GGA-PBEsol run on tetragonal FeCo4Ge3 in P4/mmm finished: nearest-neighbor distance averaged over all atoms = 2.467 Å, lattice parameter a = 2.889 Å, c-axis length = 11.21 Å, average distance from the Ge site to its first coordination shell = 2.609 Å
rVV10 run on triclinic CuAgS4O10 in P-1 finished: mass per unit volume = 3.158 g/cm3, nearest-neighbor distance averaged over all atoms = 1.606 Å, lattice parameter a = 4.920 Å, b-axis length = 6.591 Å, c-axis length = 8.381 Å, average distance from the S site to its 3 nearest neighbors = 1.596 Å
PET-MAD-S 1.6 (machine-learned potential) run on hexagonal TaZrC2 in P-6 finished: mean atomic volume = 13.5 Å^3/atom
MACE-MPA-0 (machine-learned potential) run on Mg2Y3Lu in P4/mmm finished: Voigt–Reuss–Hill shear modulus = 19.90 GPa, VRH-averaged elastic modulus E = 50.49 GPa, elastic tensor component C11 = 58.99 GPa, elastic tensor component C12 = 18.16 GPa, elastic tensor component C13 = 33.21 GPa, elastic tensor component C33 = 40.88 GPa
PBE0 run on half-Heusler TiIrAs, -1% (001) biaxial strain finished: computed direct band gap = 2.278 eV
HSE06 run on geikielite (magnesium titanate) in R-3 finished: mean atomic volume = 10.2 Å^3/atom; vs observed: volume = 10.26 Å³/atom (diffraction)
r²SCAN run on orthorhombic Cs4Br2IClF4 in Amm2 finished: E_f = -2.03 eV/atom
r²SCAN run on tetragonal GaAl4N2P3 in I-4m2, -1.6% (001) biaxial strain finished: mean atomic volume = 15.5 Å^3/atom
r²SCAN run on orthorhombic Sr2Cu3O5 in Cmmm finished: mean atomic volume = 13.1 Å^3/atom
LDA run on Ca3ZnN2O in P4/mmm finished: computed band gap = 0.53 eV
PET-OMAD-S (machine-learned potential) run on trigonal MgSn2Se3 in P-3m1 finished: E_f = -0.69 eV/atom
r2SCAN+D3(BJ) run on monoclinic Pt3Te2Se4 in Cm finished: mass per unit volume = 9.707 g/cm3, nearest-neighbor distance averaged over all atoms = 2.560 Å, lattice parameter a = 12.27 Å, b-axis length = 3.849 Å, c-axis length = 8.409 Å, lattice angle β of the conventional cell = 94.84 °
vdW-DF2 run on trigonal WReS3Se in P3m1 finished: E_f = -0.55 eV/atom
r²SCAN run on orthorhombic WMoSiGe3 in Amm2 finished: electron-phonon coupling strength λ = 0.120, average distance an electron travels between collisions at room temperature = 27.34 nm
GGA-PBEsol run on rhombohedral Hf2InN in R3m finished: bare c-axis plasma frequency ωp,c = 3.059 eV, bulk resistivity × MFP, directional mean = 17.16 10⁻¹⁶ Ω m², (ρλ)_ab = 15.44 10⁻¹⁶ Ω m², ρλ product along [001] = 22.10 10⁻¹⁶ Ω m², total energy with respect to the P63/mmc structure = 15.47 meV per atom, Poisson's ratio from the Hill-averaged bulk and shear moduli = 0.239
G0W0+BSE run on NaS in R3m, on the lattice of NaSe finished: lowest direct exciton binding energy = 0.883 eV, lowest bright exciton energy = 2.637 eV, real part of the complex refractive index at 589 nm with excitonic effects = 1.934
GGA-PBEsol run on trigonal Ba2SrSb2 in P-3m1 finished: Voigt–Reuss–Hill shear modulus = 12.47 GPa, VRH-averaged elastic modulus E = 32.73 GPa, elastic tensor component C11 = 47.75 GPa, elastic tensor component C12 = 26.34 GPa, elastic tensor component C13 = 17.41 GPa
MACE-MPA-0 (machine-learned potential) run on orthorhombic NaBiZr2O6 in Imm2 finished: mean atomic volume = 13.9 Å^3/atom
revPBE0 run on monoclinic CuNiGe3O8 in Cm finished: largest normal-mode wavenumber at the simulation cell's Brillouin-zone center = 755.1 cm^-1, highest spin magnetic moment among all atomic sites = 1.750 μ_B, ΔH_mix relative to Ni2Ge3O8 (C2/m) and Cu2Ge3O8 (C2/m) = 0.775 meV per atom
PET-OMAD-S (machine-learned potential) run on hexagonal NaAgS in P63/mmc finished: incompressibility = 39 GPa
LDA run on trigonal Sr2SiN2F2 in P-3m1 (remark: doubtful) finished: reciprocal of the direction-averaged inverse hole effective mass = 3.785 m_0
r²SCAN run on orthorhombic ScGa2AlN4 in Cmmm, +3% (010) biaxial strain (remark: without LO-TO splitting) finished: highest optical phonon frequency at Γ = 701 cm^-1
MS0 run on orthorhombic ordered Al0.5In0.5Te in I222 finished: E_f = -0.19 eV/atom
r2SCAN+rVV10 run on trigonal TiMnTe4 in P-3m1, +0.75% [11-20]/[0001] shear strain finished: net spin moment = 0.52 μ_B/atom
PET-MAD-S 1.6 (machine-learned potential) run on tetragonal ordered Cs0.5Na0.5I in P4/nmm finished: E_f = -1.71 eV/atom
HSE06 run on Ti2CuAl3 in Cmmm, on the lattice of Ti2PtAl3 finished: computed band gap = 0.00 eV
r²SCAN run on ZrRhNiCu in Pmmm, +4.5% uniaxial strain along [001] finished: mean atomic volume = 14.3 Å^3/atom
r²SCAN run on cubic Rh2CuGa in Fm-3m, fixed Rh2CuSn cell finished: nearest-neighbor distance averaged over all atoms = 2.665 Å, average distance from the Ga site to its 8 nearest neighbors = 2.665 Å
SevenNet-l3i5 (machine-learned potential) run on tetragonal LaAuAs in I41md finished: mean atomic volume = 24.7 Å^3/atom
PET-OMAD-S (machine-learned potential) run on tetragonal ScAg2Ga in P4/mmm finished: Voigt–Reuss–Hill shear modulus = 14.12 GPa, VRH-averaged elastic modulus E = 40.11 GPa, elastic tensor component C11 = 88.78 GPa, elastic tensor component C12 = 83.67 GPa, elastic tensor component C13 = 69.27 GPa, elastic tensor component C33 = 142.6 GPa
HSE06 run on rhombohedral CdZnAlIn3O8 in R3m finished: mass per unit volume = 6.457 g/cm3, nearest-neighbor distance averaged over all atoms = 2.002 Å, lattice parameter a = 6.347 Å, c-axis length = 14.98 Å, mean nearest-neighbour (NN) distance of indium for a coordination number of 4 = 2.147 Å, mean nearest-neighbour (NN) distance of aluminum for a coordination number of 4 = 1.868 Å
r²SCAN run on orthorhombic Pb2Sn2S3Te in Pmmm finished: mass per unit volume = 6.584 g/cm3, nearest-neighbor distance averaged over all atoms = 2.963 Å, lattice parameter a = 4.251 Å, b-axis length = 6.114 Å, c-axis length = 8.495 Å, mean nearest-neighbour (NN) distance of sulfur for a coordination number of 6 = 2.997 Å